{"compound": "LaY2O4I", "space_group": "P4/mmm", "method": "DFT (r2SCAN)", "E_form [eV atom⁻¹]": -3.49}
{"compound": "PbCd4Se5", "space_group": "Imm2", "system": "-4.5% uniaxial strain along [001], other dimensions held", "method": "TM", "conduction-band effective mass [m0]": 0.65}
{"compound": "C13H10N4Te5", "space_group": "C2", "method": "rVV10", "E_form [eV atom⁻¹]": 0.12}
{"compound": "TiCuSi", "space_group": "P63/mmc", "method": "SevenNet-0 (machine-learned potential)", "cell volume per atom [A^3/atom]": 13.1}
{"compound": "Sn2SO5", "space_group": "P-42_1c", "method": "HISS", "calculated direct gap Eg,dir [eV]": 5.037}
{"compound": "Si4Ge3Sn", "space_group": "Amm2", "system": "at 1 GPa", "method": "GAM", "cell volume per atom [A^3/atom]": 23.2}
{"compound": "Ba2ScVO6", "space_group": "Fm-3m", "method": "PBE+U", "cell parameter a [angstrom]": 8.124}
{"compound": "NpAl3", "space_group": "Pm-3m", "method": "SCAN+rVV10", "remark": "not the ground state", "cell volume per atom [A^3/atom]": 18.6}
{"compound": "ZrAs2O6F2", "space_group": "P-3m1", "method": "r2SCAN+D3(BJ)", "E_form [eV atom⁻¹]": -2.23}
{"compound": "Rb2HgF6", "space_group": "Fm-3m", "system": "+1.6% uniaxial strain along [001], other dimensions held", "method": "MS1", "calculated VBM–CBM gap [eV]": 0.00}
{"compound": "rhombohedral lanthanum gallate", "space_group": "R-3c", "lab value": "volume 11.91 Å³/atom (diffraction)", "method": "DFT (PBEsol)", "cell volume per atom [A^3/atom]": 11.7}
{"compound": "C3H6NSb", "space_group": "C2/c", "system": "at 3 GPa", "lab value": "C3H6NSb (C2/c) at ambient pressure: volume 12.48 Å³/atom (173 K, diffraction)", "method": "HSE06+D3(BJ)", "cell volume per atom [A^3/atom]": 9.8}